Calculated properties

MnNiSb (F-43m), on the lattice of MnPtSb / r2SCAN (remark: without LO-TO splitting) / top zone-centre optical mode 162 cm-1
VPtTe4 (No. 10), -0.75% [001] uniaxial strain / PBE+D3(BJ) / total magnetic moment per atom 0.3 μB/atom
Ta3SnS6 (No. 193), biaxial ε_∥ = -2%, (0001) plane / PBE / volume 21 Å³/atom
Sn3SiS8 (No. 164), using the Sn3SiSe8 cell parameters / PBE+D3(BJ) / orientationally averaged effective hole mass (harmonic average) 1.765 m_0
PbMgCdSn2S5 (No. 42), I4mm ordering, 0% unlike pairs / PET-MAD-S 1.6 (machine-learned potential) / total energy minus that of the I4mm configuration in which 40% of pairs are unlike 6.027 meV atom⁻¹
Pb5SnSe6 (P2/m), +0.8% biaxial strain in the (010) plane / PBE / strain energy per atom 1.082 meV atom⁻¹ / average of the two in-plane principal stresses (tension taken as positive) 0.715 GPa
Ti4CN3 (No. 65), biaxial ε_∥ = -2%, (001) plane / GFN1-xTB (tight binding) / strain energy per atom 9.555 meV atom⁻¹ / average of the two in-plane principal stresses (tension taken as positive) -8.756 GPa
FeCoGeSi (No. 4) / PBE (remark: doubtful) / near-Fermi-level density of states (DOS, window half-width ≈ 0.2 eV) 0.351 states/eV per atom / spin polarization P close to the Fermi level -46.16 %
Ni3Sn2Bi2 (C2/m), -2% biaxial strain in the (010) plane / PBEsol / volume 19 Å³/atom
Ga4AsSb3 (Amm2), +0.5% uniaxial strain along [010] / PBE / distance from arsenic to the furthest atom in its first coordination sphere 2.586 Å / avg. transverse strain ε_T -0.110 %
Nb2S2SeTe (P3m1), on the lattice of Mo2S2SeTe / LAK / near-Fermi-level density of states (DOS, window half-width ≈ 0.2 eV) 1.008 states/eV per atom
SrCaO2 (No. 187) / r²SCAN+D3(BJ) / orientationally averaged effective hole mass (harmonic average) 0.873 m_0
TaNbMo (No. 156), using the TaWMo cell parameters / optB88-vdW / near-Fermi-level density of states (DOS, window half-width ≈ 0.2 eV) 0.858 states/eV per atom / average band velocity magnitude at E_F 5.200 10⁵ m/s
In2MnFeO6 (No. 146) / revPBE (remark: not the ground state; doubtful: it includes the strain energy of another functional's geometry) / enthalpy of formation -1.4 eV per atom
gallium nitride, +2.4% [1-100] uniaxial strain / r2SCAN (remark: without LO-TO splitting) / top zone-centre optical mode 688 cm-1 [experimental value: unstrained GaN (P63mc): highest zone-centre phonon = 692 cm⁻¹ (300 K, inelastic x-ray scattering)]
tin dioxide (No. 87), -0.8% [001] uniaxial strain / vdW-DF-cx / computed direct gap E_g,dir 1.627 eV [experimental value: unstrained SnO2 (rutile, P42/mnm): band gap = 3.8 eV (powder, UV-vis-NIR diffuse reflectance)]
PrMnB3C (No. 55) / PBE / volume 10 Å³/atom
Ga4PAs3 (No. 121), biaxial ε_∥ = -3%, (001) plane / PBE / computed direct gap E_g,dir 0.632 eV [experimental value: Ga4PAs3 (alloy, F-43m): band gap = 1.72 eV (film, photoluminescence)]
PtNiGeSi (No. 6) / PBEsol / near-Fermi-level density of states (DOS, window half-width ≈ 0.2 eV) 0.281 states/eV per atom
hafnium silicate (No. 187), biaxial ε_∥ = -2%, (10-10) plane / PBEsol / volume 23 Å³/atom [experimental value: unstrained HfSiO4 (I41/amd): volume = 10.73 Å³/atom (diffraction)]
Ti2CGe MAX phase (No. 194), -1.5% [0001] uniaxial strain / PBEsol / volume 13 Å³/atom
YZnTlC2 (No. 115) / rev-vdW-DF2 (remark: doubtful) / near-Fermi-level density of states (DOS, window half-width ≈ 0.2 eV) 0.375 states/eV per atom
Ta2W3N5 (P-6m2) / PET-OMat-S (machine-learned potential) (remark: without LO-TO splitting) / top zone-centre optical mode 579 cm-1
Li2TaVO6 (No. 146) / PBE / enthalpy of formation -2.6 eV per atom